HfTiRuCo in P4mm by r2SCAN -> volume 14.9 Å^3/atom
orthorhombic CFN in Pmmn, #59 by HSE06+D3 -> calculated lowest direct bandgap 7.267 eV
Li2BaCrO4 in I-42m by LC-ωPBE -> lowest zone-center optical phonon frequency (negative if imaginary) 135.3 cm-1
tetragonal Ni4Rh in I4/mmm, #139, (001) biaxial strain, ε = +2% by SevenNet-l3i5 (machine-learned potential) -> volume 11.8 Å^3/atom
orthorhombic BGaN2 in Aem2, #39, with the lattice vectors of AlBN2 by LDA -> CBM effective mass 0.68 m_e
monoclinic CrMoV8 in C2/m, #12, with the lattice vectors of TaV8Mo by HSE06 -> calculated bandgap energy 0.00 eV
hexagonal AuBiInNi3 in P-6m2, #187 by LDA -> calculated bandgap energy 0.00 eV
monoclinic Bi2O8SbTa in P2/c, #13 by revTPSS -> calculated lowest direct bandgap 2.814 eV
CO14 in R-3m by r²SCAN+rVV10+SOC (remark: doubtful) -> hole effective mass (harmonic mean over directions) 7.340 m_e
W in Pm-3n, -2% uniaxial strain along [111] by PBEsol -> strain energy 6.649 meV/atom, uniaxial stress (tension positive) -6.101 GPa
Zr2TiWN4 in C2/m, -1.5% biaxial strain in the (100) plane by r2SCAN -> volume 10.7 Å^3/atom
AgGaTe2 in I-42d, -1% uniaxial strain along [110] by PBEsol -> calculated bandgap energy 0.29 eV; vs observed: unstrained AgGaTe2 (I-42d): band gap 1.15 eV
hexagonal C3ScTl3 in P63/mmc, #194 by r2SCAN -> lowest zone-center optical phonon frequency (negative if imaginary) -179.5 cm-1
monoclinic In2Lu2S5Se in Cm, #8 by rev-vdW-DF2 -> formation energy per atom -1.33 eV per atom
trigonal Al6CoCu2Ir in P-3m1, #164, P-3m1 configuration, 0% heteroatomic pairs by HSE06 -> calculated bandgap energy 0.00 eV
VMoPt4 in Pmmm by r2SCAN -> N(E) within ~0.2 eV of EF 0.627 states/eV per atom
tetragonal Cd2Hg2Se5Zn in I-4m2, #119, +2% axial strain in the [001] direction by r2SCAN -> strain energy 1.007 meV/atom, uniaxial stress (tension positive) 0.588 GPa
triclinic C9H8INO2S in P-1, #2 by r²SCAN+D3(BJ) (remark: without LO-TO splitting) -> ω_max(Γ) 3139 cm-1
tetragonal Al3NbRu4 in P4/mmm, #123 by r2SCAN -> volume 13.9 Å^3/atom
orthorhombic CaIrNi in Imma, #74 by optPBE-vdW -> volume 16.9 Å^3/atom
triclinic C34H20F4O2 in P-1, #2, P = 4.5 GPa by rVV10 -> lowest zone-center optical phonon frequency (negative if imaginary) 70.66 cm-1
trigonal AlNiRu in P3m1, #156 by PBEsol -> N(E) within ~0.2 eV of EF 1.081 states/eV per atom, spin polarization around the Fermi energy -3.84 %, largest atomic spin magnetic moment 0.067 μ_B, shear modulus (VRH average) 97.61 GPa, modulus of elasticity (Hill average) 250.7 GPa, elastic tensor component C11 337.9 GPa
triclinic Cs4SSeTe4Tl4 in P-1, #2, (001) biaxial strain, ε = -0.75% by HSE06 -> calculated bandgap energy 0.00 eV
orthorhombic Cu2GeSTe3Zn in Aem2, #39 by optPBE-vdW (remark: doubtful: it includes the strain energy of another functional's geometry) -> ΔE relative to the Cm configuration 19.14 meV/atom